{"formula": "RhCuSe4", "sg": "P2/m", "xc": "PET-OMat-S (machine-learned potential)", "energy of formation [eV per atom]": -0.28}
{"formula": "Y2C electride", "sg": "R-3m", "case": "(10-11) surface, 6.1 Å film", "xc": "r2SCAN meta-GGA", "work function [eV]": 2.89, "observed": "Y2C (R-3m): work function 2.9 eV (polycrystal, photoelectron spectroscopy)"}
{"formula": "silicon diarsenide", "case": "neutral missing As atom (site 3 of 4) in a sheet, 48-atom cell", "xc": "HSE06 hybrid DFT", "electron affinity [eV]": 5.02}
{"formula": "Mg3Sc4Rh", "sg": "P4/mmm", "xc": "DFT (PBEsol)", "energy of formation [eV per atom]": -0.26}
{"formula": "La2Ni2Sn", "sg": "P4/mbm", "xc": "HSE12", "density of states within about 0.2 eV of the Fermi level [states/eV per atom]": 0.426}
{"formula": "BaCoTaO5", "sg": "C2/c", "xc": "r2SCAN+rVV10", "largest spin moment on one atom [μB]": 2.880}
{"formula": "Hf2Ti3CN4(110) surface", "sg": "I4mm", "case": "4.4 Å film", "xc": "rMS-RPBEl", "remark": "doubtful: it includes the strain energy of another functional's geometry", "surface energy [J/m²]": 1.45}
{"formula": "Pt7Pd2(0001) surface", "sg": "P-31m", "case": "13.5 Å film", "xc": "PET-OMat-S (machine-learned potential)", "surface energy [J/m²]": 1.38}
{"formula": "SrBi2SnO6", "sg": "R3", "case": "neutral O interstitial, 30-atom cell", "xc": "DFT (PBEsol)", "calculated widest gap near the Fermi level [eV]": 2.595, "calculated gap between filled and empty levels [eV]": 2.595}
{"formula": "InB2P2As(11-20) surface", "sg": "P3m1", "case": "7.0 Å film", "xc": "r2SCAN meta-GGA", "ionization potential [eV]": 5.15}
{"formula": "KBr2", "sg": "C2/m", "xc": "DFT (PBEsol)", "shortest distance between two atoms [Å]": 2.540}
{"formula": "TaNb2Ge2(100) surface", "sg": "P4/mbm", "case": "10.2 Å film", "xc": "r2SCAN meta-GGA", "mean distance to the nearest neighbour [Å]": 2.618, "distance between the film's outermost nuclei [Å]": 8.957, "shortest distance between two atoms [Å]": 2.558}
{"formula": "CoVO4", "sg": "Cmcm", "case": "(100) surface, 8.1 Å film", "xc": "r2SCAN meta-GGA", "ionization potential [eV]": 6.07}
{"formula": "LaSc2In3", "sg": "P4/mmm", "xc": "DFT (PBEsol)", "energy of formation [eV per atom]": -0.50}
{"formula": "PdCuSn4", "sg": "Fmmm", "case": "neutral missing Pd atom, 24-atom cell", "xc": "r2SCAN+SOC", "density of states within about 0.4 eV of the Fermi level [states/eV per atom]": 0.401}
{"formula": "PdCo2NiGe2(11-20) surface", "sg": "P3m1", "case": "4.0 Å film", "xc": "PBEsol+DMFT", "calculated band gap [eV]": 0.00}
{"formula": "Ba3Pd7Ag2", "sg": "C2/m", "xc": "r2SCAN meta-GGA", "lattice constant a [Å]": 9.813, "lattice constant b [Å]": 5.667, "lattice constant c [Å]": 9.607}
{"formula": "Ba2CdPoO6", "sg": "Fm-3m", "case": "P-on-Po substitution, 1 in 4", "xc": "r2SCAN meta-GGA", "net spin moment of the cell [μB]": 1.074, "largest spin moment on one atom [μB]": 0.167}
{"formula": "Pb2AlTaO6", "sg": "R-3", "case": "neutral Ta on the Pb site, 40-atom cell, from the pure elements", "xc": "DFT (PBEsol)", "defect formation energy [eV]": 2.93}
{"formula": "TiV2Si6(001) surface", "sg": "C222", "case": "6.4 Å film", "xc": "r2SCAN meta-GGA", "mean distance to the nearest neighbour [Å]": 2.505, "distance between the film's outermost nuclei [Å]": 4.359, "shortest distance between two atoms [Å]": 2.472}
{"formula": "Ag2CuSn", "sg": "P4/mmm", "xc": "r2SCAN meta-GGA", "lattice constant a [Å]": 4.032, "lattice constant c [Å]": 4.268}
{"formula": "perovskite potassium vanadium trifluoride", "case": "Rb-on-K substitution, 1 in 8", "xc": "r2SCAN+D3(BJ)-ATM", "remark": "not the ground state", "net spin moment of the cell [μB]": 24, "largest spin moment on one atom [μB]": 2.410}
{"formula": "GdFe2", "sg": "Fd-3m", "xc": "DFT (PBEsol)", "density of states within about 0.4 eV of the Fermi level [states/eV per atom]": 1.156, "spin polarisation near the Fermi level [%]": -27.94, "largest spin moment on one atom [μB]": 6.742}
{"formula": "trihafnium tetranitride(11-20) surface", "sg": "R-3m", "case": "5.1 Å film", "xc": "HSE06 hybrid DFT", "calculated band gap [eV]": 1.42, "observed": "bulk Hf3N4 (cubic Th3P4 type, I-43d): band gap 1.8 eV (nearly direct; spectroscopy combined with theory, soft X-ray spectroscopy)"}
{"formula": "In3Al3As2Sb4", "sg": "Cm", "xc": "LDA (VWN)", "calculated gap between filled and empty levels [eV]": 0.000}
{"formula": "TaNiAl2", "case": "thin (110)-oriented layer, about 8 Å thick (on the ordered crystal's own axes), with Ge for the outermost Al", "xc": "DFT (PBEsol)", "remark": "doubtful", "density of states within about 0.2 eV of the Fermi level [states/eV per atom]": 0.378}
{"formula": "Y7LuC3N", "sg": "R3m", "xc": "PET-MAD-S 1.6 (machine-learned potential)", "shear modulus (Hill average) [GPa]": 29.08, "Young's modulus (Hill average) [GPa]": 74.04, "highest zone-centre vibration of the computed cell [cm⁻¹]": 489.3, "energy of mixing from Y8C3N and Lu8C3N in the R-3m structure [meV/atom]": -6.286, "Poisson's ratio (Hill average)": 0.273, "longitudinal speed of sound in a polycrystal [km/s]": 4.226}
{"formula": "Ti4Fe", "sg": "I4/m", "xc": "HSE06 hybrid DFT", "density of states within about 0.2 eV of the Fermi level [states/eV per atom]": 0.861}
{"formula": "Zr3RuO", "case": "(110) film, about 9 Å thick (on the ordered crystal's own axes), with Ti for the outermost Zr", "xc": "DFT (PBEsol)", "mean distance to the nearest neighbour [Å]": 2.237, "height between the outermost atoms [Å]": 7.844, "distance from a replaced site to the nearest atom of the rest of the film [Å]": 1.976}
{"formula": "TiTaMoRu", "sg": "F-43m", "case": "Hf-on-Mo substitution, 1 in 8", "xc": "r2SCAN+SOC", "substitution energy [eV]": 0.91}
{"formula": "K2CuPbN6O12", "sg": "Fmmm", "case": "neutral Pb on the K site, 44-atom cell", "xc": "r2SCAN meta-GGA", "remark": "doubtful: this method may have relaxed the cell to another structure than the given one", "density of states within about 0.4 eV of the Fermi level [states/eV per atom]": 0.114, "spin polarisation near the Fermi level [%]": -33.45}
{"formula": "Hf4Ti3CN6", "sg": "R3m", "case": "Sn substituting for Ti (site 1 of 3), 16.7% Sn", "xc": "r2SCAN+rVV10", "density of states within about 0.4 eV of the Fermi level [states/eV per atom]": 0.291}